Calculated properties

When BrCEr2N3 [Cmmm] is calculated with r2SCAN+rVV10 (remark: 4f moments left out), the net magnetization is 0.00 μ_B/atom. We ran the study of doping limits (r2SCAN+rVV10, against HSE06's band edges) on Sn2Sb2Te5 [P-3m1] and found that its n-type pinning energy below the CBM is 0.50 eV and its p-type pinning energy relative to the VBM is -0.28 eV. We ran DFT (r2SCAN) on a SbSc6Se5(131) slab [C2/m] and found that its workfunction is 3.03 eV. We ran DFT (PBEsol) on Sc4Sb3S [Cmmm] and found that its calculated Eg is 0.00 eV. We ran DFT (r2SCAN) on magnesium chromate [C2/m] and found that its crystal density is 3.16 g/cm³, its energy relative to competing phases is 14 meV atom⁻¹ and its cohesive energy is 5.01 eV/atom. When Ge3SSe2 [Pnma] is calculated with HSE06+D3, the mean atomic volume is 22.6 A^3/atom. We ran HSE06+D3 on Al4Sb2SnTe [I-42m] and found that its calculated Eg is 1.58 eV. We ran DFT (r2SCAN) on the (100) surface of Rb2Zn5As4 [Cmcm] (remark: on (100), next to As, Rb and Zn) and found that its kinetic barrier to dissociation of surface-bound H2 with the r2SCAN meta-GGA is 0.83 eV, its kinetic barrier to dissociative adsorption of H2 gas with the r2SCAN meta-GGA is 0.765 eV and its ETS(H2 dissociation, r²SCAN) is 0.76 eV. When BiScSe3 [Pnma] is calculated with DFT (r2SCAN), the mean atomic volume is 27.2 A^3/atom. We ran DFT (r2SCAN) on double perovskite IrLa2NaO6 and found that its mean atomic volume is 13.4 A^3/atom. Experiment gives it a volume of 13.35 Å³/atom (diffraction). We ran DFT (r2SCAN) on the (021) surface of Cu2ZnGeSeS3 [Cm] (remark: may be polar) and found that its γ_surf is 0.54 J/m2. When Hf2ZrN [Cmmm] is calculated with DFT (r2SCAN), the calculated Eg is 0.00 eV. When Pd3W [I4/mmm] is calculated with DFT (r2SCAN), the mean atomic volume is 14.8 A^3/atom. We ran DFT (r2SCAN) on Ba5O6Sc [C2/m] and found that its mean atomic volume is 18.8 A^3/atom. When Ti7W8 [P4_2/mnm] is calculated with revTPSS, the calculated Eg is 0.00 eV. We ran hybrid DFT (HSE06) on P2S7 [P-1] and found that its calculated smallest direct gap is 2.83 eV. We ran r2SCAN+rVV10 on LiSn2As3 [Cc] and found that its bulk modulus B is 44 GPa. When AlMn2Pd4Sn [P4/mmm] is calculated with DFT (r2SCAN), the modulus of elasticity in shear is 41 GPa and the Young's modulus (Y) is 112 GPa. We ran B3LYP on Ag16Al8B8OS31 [P1] and found that its calculated Eg is 3.26 eV. When F6GeSn [I4/mcm] (NSP calculation) is calculated with r2SCAN0, the formation energy is -2.60 eV/atom. We ran DFT (r2SCAN) on O6Ra4Zr [R-3c] and found that its crystal density is 8.27 g/cm³, its energy relative to competing phases is 58 meV atom⁻¹ and its cohesive energy is 5.54 eV/atom. We ran hybrid DFT (HSE06) on Mg2MnNb2O8 [C2/c] and found that its calculated Eg is 3.99 eV. When a neutral vacant O site in BiNaO2 [C2/c] is calculated with DFT (r2SCAN), the vacancy-induced change in total magnetic moment is 0.00 μB. When Ti2ON2 [P1] is calculated with hybrid DFT (HSE06), the formation energy is -2.02 eV/atom.